NbI5 (space group P-1)
functional: PET-OMat-S+D3(BJ) (machine-learned potential)
V/N: 37 Å^3/atom
lab value: volume = 37.95 Å³/atom (diffraction)

trigonal Rh4NiCu5 (space group P3m1, No. 156), +0.5% equibiaxial strain in (0001)
functional: HISS
magnetic moment per atom: 0.5 μB per atom